CHGNet 0.3.0 (machine-learned potential) gives tin monosulfide (SnS) (Pnma) (+1.2% uniaxial strain along [001]) (remark: doubtful: it relaxed to a cell whose proportions differ from the given one's by over 8%) an average volume per atom of 25.8 A^3/atom. In experiments on unstrained SnS (Pnma), the volume is 24.31 Å³/atom (diffraction).

DFT (LDA) gives In4NSb3 (R3m) an average volume per atom of 28.8 A^3/atom.

r2SCAN+rVV10 predicts that V4GeSn3 (P-43m) (remark: not the ground state) has an average volume per atom of 28.5 A^3/atom.

r2SCAN+rVV10 predicts that Cd3Hg3Se2TeS3 (Cm) has an average volume per atom of 27.9 A^3/atom.